Calculated properties

At the PET-OMat-S (machine-learned potential) level, rock-salt SnSe (Fm-3m) (-1.2% biaxial strain in the (110) plane) shows a volume per atom of 27 Å^3/atom. Measurements on unstrained SnSe (Fm-3m) find a volume of 27.27 Å³/atom (diffraction). According to DFT (PBE), wilkmanite (Ni$_3$Se$_4$) has a volume per atom of 17 Å^3/atom. In the lab, it shows a volume of 16.79 Å³/atom (diffraction). According to optB88-vdW, WPt (P4/mmm) (-3% uniaxial strain along [110]) has a volume per atom of 16 Å^3/atom. According to MACE-MPA-0 (machine-learned potential), AlGaAs$_2$ (F$\bar{4}$3m) has a volume per atom of 24 Å^3/atom. According to DFT (PBEsol), NiAs-type MoN (P63/mmc) has a volume per atom of 10 Å^3/atom. When MoN (P63mc) is measured, the volume is 10.01 Å³/atom (diffraction). At the Stillinger-Weber (force field) level, wurtzite CdS ((0001)-plane biaxial strain: -0.75%) shows a volume per atom of 25 Å^3/atom. As measured, unstrained CdS (P63mc) has a volume of 25.12 Å³/atom (diffraction). According to r2SCAN meta-GGA, HfSiO4 (I41md) (at 15 GPa) has a volume per atom of 10 Å^3/atom. In experiments on HfSiO4 (I41/amd) at ambient pressure, the volume is 10.73 Å³/atom (diffraction). According to DFT (PBEsol), WMoO6 (P4cc) has a volume per atom of 13 Å^3/atom. At the rigid-ion Morse (force field) level, Zr$_2$SrBaO$_6$ (Pmm2) (remark: doubtful) shows a volume per atom of 15 Å^3/atom. According to PBE+U, VZrFeO$_6$ (C2/m) has a volume per atom of 16 Å^3/atom. At the DFT-LDA level, In$_2$Se (Pn$\bar{3}$m) shows a volume per atom of 45 Å^3/atom. According to rVV10, GaBNP (P$\bar{6}$m2) has a volume per atom of 16 Å^3/atom.